| formula | space group | system | functional | remark | result | experimental value |
|---|---|---|---|---|---|---|
| tetragonal Ta<sub>2</sub>MoNi | P4/mmm, No. 123 | - | PBEsol | - | C<sub>13</sub> 153.6 GPa; C<sub>33</sub> 357.1 GPa; C<sub>44</sub> 59.91 GPa; isotropic Poisson ratio (VRH) 0.356; longitudinal sound speed in the polycrystalline material 4.838 km s⁻¹; transverse sound velocity v<sub>t</sub> of the polycrystalline aggregate 2.288 km s⁻¹ | - |
| wurtzite boron nitride | - | - | HSE06 | - | calculated lowest direct band-gap energy E<sub>dir</sub> 10.01 eV | BN (hexagonal (h-BN), P63/mmc): smallest direct gap 6.45 eV (film, doped, 300 K, photocurrent excitation spectroscopy) |
| MgO | Fm-3m | - | PET-OMAD-S (machine-learned potential) | without LO-TO splitting | highest-frequency Γ mode without LO–TO splitting 399 1/cm | highest zone-centre phonon 396 cm⁻¹ (rocksalt, single crystal, 300 K, infrared spectroscopic ellipsometry) |
| hexagonal Ca<sub>2</sub>NI | P6<sub>3</sub>/mmc, No. 194 | at 0.5 GPa | TPSS | - | calculated lowest direct band-gap energy E<sub>dir</sub> 2.545 eV | - |
| monoclinic Ta<sub>2</sub>NiPdAl<sub>2</sub> | C2/m, No. 12 | - | EAM (force field) | doubtful: it relaxed to a cell whose proportions differ from the given one's by over 8% | Hill shear modulus 39.63 GPa; Hill Young's modulus E<sub>H</sub> 108.7 GPa; isotropic Poisson ratio (VRH) 0.372; longitudinal sound speed in the polycrystalline material 4.386 km s⁻¹; transverse sound velocity v<sub>t</sub> of the polycrystalline aggregate 1.982 km s⁻¹; Debye temperature Θ<sub>D</sub> from the average sound velocity 264.4 K | - |
| scheelite-type SrMoO4 | I41/a | +4.5% biaxial strain in the (100) plane | r2SCAN+rVV10 | - | mean atomic volume 15.0 Å^3/atom | unstrained SrMoO4 (I41/a): volume 14.55 Å³/atom (diffraction) |
| rhombohedral ZnAl<sub>4</sub>As<sub>4</sub>S | R3m, No. 160 | (0001) in-plane biaxial strain of +0.8% | r²SCAN | - | calculated lowest direct band-gap energy E<sub>dir</sub> 1.896 eV | - |
| NaRhS2 | R-3m | - | PET-MAD-S 1.6 (machine-learned potential) | - | Hill shear modulus 39.36 GPa; Hill Young's modulus E<sub>H</sub> 99.93 GPa; C<sub>11</sub> 158.0 GPa; C<sub>12</sub> 50.93 GPa; C<sub>13</sub> 43.82 GPa; C<sub>33</sub> 86.68 GPa | - |
| tetragonal Ta<sub>2</sub>MoSi<sub>2</sub> | P4/mbm, No. 127 | - | r²SCAN | - | mass density 11.25 g/cc; mean NN distance 2.506 Å; lattice parameter along the a axis 6.552 Å; lattice parameter c 3.536 Å; average distance from the Mo site to its 4 nearest neighbors 2.568 Å | - |
| hexagonal Au<sub>2</sub>B | P6<sub>3</sub>/mmc, No. 194 | - | LDA | - | DOS within ~0.2 eV of E<sub>F</sub> 0.324 states/eV per atom | - |
| tetragonal dicobalt boride | I4/mcm, No. 140 | at 8 GPa | PBEsol | - | mean atomic volume 8.2 Å^3/atom | Co2B (I4/mcm) at ambient pressure: volume 8.85 Å³/atom (diffraction) |
| orthorhombic InAl<sub>5</sub> | Pmmm, No. 47 | - | PET-OMat-S (machine-learned potential) | doubtful: it relaxed to a cell whose proportions differ from the given one's by over 8% | mean atomic volume 18.6 Å^3/atom | - |